DFT results

Compound, Space group, Case, Method, Remark, Result, experimental value
(100) PtNi2 surface, C2/m, 15.4-Å-thick slab, r2SCAN, -, mean distance to the nearest neighbour 2.520 Å; distance between the film's outermost nuclei 14.08 Å; shortest distance between two atoms 2.455 Å, -
(001) V3Zn2N surface, P4_132, 4.9-Å-thick slab, AM05, -, work function 3.45 eV, -
NiTa2F12, P-1, "freestanding sheet, N = 2 layers", HSE03, -, net magnetic moment 0.13 μB per atom, -
LaY2Cu2Al7, C2/m, -, r2SCAN, -, density of states within about 0.4 eV of the Fermi level 0.377 states/eV per atom, -
Pt3Ni5GeSi3, Pm, "V_Pt⁰ center (10-fold site), vs. pure elements, 24 atoms/cell", r2SCAN, doubtful: a label or description may not fit the structure that was computed, formation energy 1.34 eV, -
YScAl2N4, C2/m, "Y_Sc⁰ center, vs. pure elements, 32 atoms/cell", r2SCAN, -, formation energy 1.19 eV, -
YFeC, P4_2/mmc, "Mn_Fe center, 1 out of 8", r²SCAN+rVV10, "doubtful: the cells may be in different spin or electronic states, so their differences needn't come from the stated change", density of states within about 0.4 eV of the Fermi level 0.507 states/eV per atom; spin polarisation near the Fermi level -39.44 %; net spin moment of the cell 13.35 μB, -
tetragonal ZnV2O4, -, -, r2SCAN, not the ground state, spin polarisation near the Fermi level 99.71 %; largest spin moment on one atom 1.641 μB, "ordered moment = 0.65 μB (for V, 1.8 K, neutron powder diffraction)"
(001) PtPd4Cu4 surface, I4/mmm, 7.4-Å-thick slab, r2SCAN, -, mean distance to the nearest neighbour 2.577 Å; distance between the film's outermost nuclei 5.663 Å; shortest distance between two atoms 2.559 Å, -
SrPd2GaSi, P4/nmm, "In_Si center, 1 out of 8", r2SCAN, -, lattice constant a 4.395 Å; lattice constant c 10.10 Å; mean distance from the doped site to its 5 nearest neighbours 2.769 Å; change in volume per atom 1.956 %, -
Cu2GeS2Te, Imm2, "As substituting for S, 1 in 10", HSE06, -, substitution energy 1.69 eV, -
BeCdHgS3, P3m1, -, PBEsol, -, elastic Debye temperature 231.7 K, -
Mo4AlSi3Ge4, Imm2, -, r2SCAN, -, density of states within about 0.4 eV of the Fermi level 0.288 states/eV per atom; energy of mixing from MoAlGe and MoSiGe in the I4mm structure -17.87 meV/atom, -
InAl4P5, I-4, "(100) surface, 4.4 Å film", r²SCAN+D3(BJ)-ATM, -, ionization potential 5.87 eV, -
Th4N2Bi2SO, C222, -, OFR2, -, hole mass (harmonic mean over directions) 0.242 m_e; energy of mixing from Th2NBiO and Th2NBiS in the I-4m2 structure -23.95 meV/atom, -
Zr2Mo3Si4, P2_1/c, "Ar_i⁰ center, vs. pure elements, 36 atoms/cell", PBEsol, -, formation energy 9.70 eV, -
TaMn4Zn, F-43m, -, LDA, doubtful, largest spin moment on one atom 0.003 μB, -
RbKAgP, "P2₁/m, #11", "neutral antisite K on the Rb sublattice, 32 atoms per supercell, pure elements as reference", r²SCAN+D4, -, formation energy -0.04 eV, -
Ag2CdSiS2Se2, Fmm2, "(110) surface, 8.5 Å film", PBEsol, -, electron affinity 5.14 eV, -
Rh3CoRu4, P2/m, -, SevenNet-0 (machine-learned potential), -, transverse speed of sound in a polycrystal 2.032 km/s; elastic Debye temperature 286.7 K, -
(001) TiCuB surface, Cmcm, 6.0-Å-thick slab, PBEsol, -, density of states within about 0.2 eV of the Fermi level 0.681 states/eV per atom, -
FrRbO4, C2/m, -, HSEsol, -, density of states within about 0.2 eV of the Fermi level 1.496 states/eV per atom, -
(010) RuCo5Al6 surface, Cmmm, 18.1-Å-thick slab, PBEsol, -, calculated band gap 0.00 eV, -
Ti4H3F5, P-43m, -, PBEsol, -, density of states within about 0.4 eV of the Fermi level 0.675 states/eV per atom, -
(110) Ru2IrCuAl2 surface, P4/mmm, 8.4-Å-thick slab, r2SCAN, -, density of states within about 0.2 eV of the Fermi level 0.892 states/eV per atom, -
Ba8Au2AgP, P2/m, "V_Au⁰ center, vs. pure elements, 24 atoms/cell", optB88-vdW, doubtful: it includes the strain energy of another functional's geometry, formation energy 1.77 eV, -
HoNi4Au, F-43m, "Lu_Ho center, 1 out of 4", r2SCAN, "doubtful: the cells may be in different spin or electronic states, so their differences needn't come from the stated change", density of states within about 0.4 eV of the Fermi level 1.267 states/eV per atom; spin polarisation near the Fermi level -62.72 %; net spin moment of the cell 17.41 μB; largest spin moment on one atom 3.716 μB, -
Ta2N, P-31m, "Co_Ta center, 1 out of 18", PBEsol, -, density of states within about 0.4 eV of the Fermi level 0.444 states/eV per atom; spin polarisation near the Fermi level -6.07 %; net spin moment of the cell 0.938 μB; largest spin moment on one atom 0.753 μB, -
(100) TaW4Mo4 surface, I4/mmm, 9.5-Å-thick slab, r2SCAN, -, work function 4.14 eV, -
ZrGe2Si3N8, Cc, -, GW (G₀W₀@PBEsol), -, calculated widest gap near the Fermi level 4.519 eV; calculated gap between filled and empty levels 4.519 eV, -
(010) TaIr2 surface, Cmmm, 6.0-Å-thick slab, r2SCAN, -, work function 5.04 eV, -
TaW3S2Se6, Pmm2, "V_Se⁰ center (site 1 of 3), cell size N_atoms = 24", r²SCAN+rVV10, -, mean outward shift of the defect site's first shell of neighbours -0.066 Å; largest shift of a host atom 0.098 Å, -